Calculated properties

* B<sub>2</sub>S<sub>2</sub>O<sub>9</sub> in C2, (001) in-plane biaxial strain of +1%: rev-vdW-DF2 volume 10.8 Å3/atom
* MoTa<sub>2</sub>Si<sub>2</sub>C<sub>5</sub> in P3m1, P3m1 configuration, 0% heteroatomic pairs: PET-OMAD-S (machine-learned potential) energy relative to the P3m1 ordering with 43% unlike pairs -88.27 meV/atom
* W<sub>4</sub>Nb<sub>2</sub>TaNi in C2/m, constrained to the TiTaNb<sub>2</sub>W<sub>4</sub> lattice: DFT-r2SCAN average distance from each atom to its closest neighbor 2.775 Å, mean distance between the nickel site and the 8 closest atoms 2.785 Å
* AlWTa<sub>2</sub> in P4/mmm: DFT-PBEsol incompressibility 208 GPa
* BaIn2O4 in P21/m, -0.8% biaxial strain in the (100) plane: vdW-DF theoretical band gap 2.37 eV [lab value: unstrained BaIn2O4 (monoclinic, P21/c): band gap 2.8 eV (powder, diffuse reflectance)]
* CsHI2 in I4/mcm, -1.5% uniaxial strain along [100], other dimensions held: DFT-HSE06 theoretical smallest valence-to-conduction band gap at the same k-point 4.813 eV, directionally averaged hole effective mass (harmonic mean) 1.128 m0, ΔE vs. the undeformed cell 0.413 meV/atom, σ<sub>uniaxial</sub> (tensile > 0) -0.203 GPa
* GaAlPd<sub>10</sub>As<sub>2</sub> in I4/mmm: SevenNet-l3i5 (machine-learned potential) minimum optical phonon frequency ω<sub>min</sub> at the Γ point (imaginary modes negative) 30.59 cm^-1
* Ga<sub>2</sub>ZnSr in Cmcm: DFT-r2SCAN theoretical band gap 0.00 eV
* Sn<sub>6</sub>Cu<sub>4</sub>AuCo in P-3m1, at a pressure of 10 GPa: DFT-PBEsol volume 17.1 Å3/atom
* Mg2NF in I41/amd: DFT-r2SCAN formation energy per atom -2.07 eV per atom
* MnNi6Zn in P-6m2, -3.6% uniaxial strain along [1-100]: DFT-r2SCAN (remark: doubtful) ΔE vs. the undeformed cell 10.05 meV/atom
* NiV in P4/mmm, +1% [001] uniaxial strain, lateral dimensions fixed: TM mean density of states in a window of roughly ±0.2 eV centred on E<sub>F</sub> 0.909 states/eV per atom, ⟨v<sub>F</sub>⟩ 3.618 10⁵ m/s, ΔE vs. the undeformed cell 1.118 meV/atom, σ<sub>uniaxial</sub> (tensile > 0) 3.732 GPa